{"formula": "MgICl", "sg": "#164", "xc": "r²SCAN+rVV10", "volume [Å^3/atom]": 28.0}
{"formula": "CePdBi", "sg": "#194", "xc": "r²SCAN+rVV10", "volume [Å^3/atom]": 25.5}
{"formula": "GaCl₂ (digallium tetrachloride)", "sg": "#52", "xc": "r²SCAN", "volume [Å^3/atom]": 27.7, "observed": "volume 27.92 Å³/atom (diffraction)"}
{"formula": "W₇Tc₈", "sg": "#225", "xc": "r²SCAN+rVV10", "volume [Å^3/atom]": 16.1}
{"formula": "Al₄CO₄ (aluminium tetraoxycarbide)", "sg": "#36", "xc": "r²SCAN", "volume [Å^3/atom]": 12.4, "observed": "volume 12.46 Å³/atom (diffraction)"}
{"formula": "CuZn₂AlTe₄", "sg": "#62", "xc": "r²SCAN+rVV10", "volume [Å^3/atom]": 27.9}
{"formula": "Rh₂S₃ (dirhodium trisulfide)", "sg": "#60", "xc": "r²SCAN", "volume [Å^3/atom]": 15.8, "observed": "volume 15.54 Å³/atom (diffraction)"}
{"formula": "NaLi₄H₅", "sg": "#166", "xc": "r²SCAN", "volume [Å^3/atom]": 9.2}
{"formula": "Li₃OI", "sg": "#63", "xc": "r²SCAN+D4", "volume [Å^3/atom]": 16.3}
{"formula": "TiCuHg₂", "sg": "#225", "case": "NSP calculation", "xc": "r²SCAN", "volume [Å^3/atom]": 17.2}
{"formula": "SrMg₂Bi₂", "sg": "#164", "xc": "r²SCAN+rVV10", "volume [Å^3/atom]": 31.6}
{"formula": "tetragonal rhenium disilicide", "xc": "PBE", "volume [Å^3/atom]": 13.3, "observed": "volume 12.58 Å³/atom (diffraction)"}